{"formula": "TlCr5Se8", "sg": "No. 12", "xc": "DFT-LDA", "largest spin moment on one atom [μB]": 3.335}
{"formula": "BaLa2FeS5", "sg": "No. 140", "xc": "vdW-DF2", "largest spin moment on one atom [μB]": 3.095}
{"formula": "Li2ReO3", "sg": "No. 167", "case": "Cr atom occupying a Re lattice site (Cr_Re), 1 in 8", "xc": "r2SCAN meta-GGA", "remark": "doubtful", "largest spin moment on one atom [μB]": 2.692}
{"formula": "Ca4IrO6", "sg": "R-3c", "xc": "optB86b-vdW+U", "largest spin moment on one atom [μB]": 0.573, "observed": "ordered moment 0.42 μB (for Ir, taking the moments' arrangement from a calculation, at 4 K, by neutron diffraction, on a powder)"}
{"formula": "Fr3FeF6", "sg": "No. 225", "case": "(1 1 0) surface plane, 13.5 Å film", "xc": "r2SCAN meta-GGA", "largest spin moment on one atom [μB]": 4.171}
{"formula": "Ni3V2O8", "sg": "Cmce", "xc": "vdW-DF-cx", "largest spin moment on one atom [μB]": 1.503, "observed": "ordered moment 2.4 μB (single crystal, for Ni, 0.1 K, single-crystal neutron diffraction)"}
{"formula": "CsReCl6", "case": "(11-20)-oriented slab, about 14 Å thick (on the ordered crystal's own axes), with F for the outermost Cl", "xc": "HSE06 hybrid DFT", "largest spin moment on one atom [μB]": 1.378}
{"formula": "VOF", "sg": "No. 62", "case": "(0 0 1) surface plane, 10.3 Å film", "xc": "r2SCAN meta-GGA", "largest spin moment on one atom [μB]": 1.711}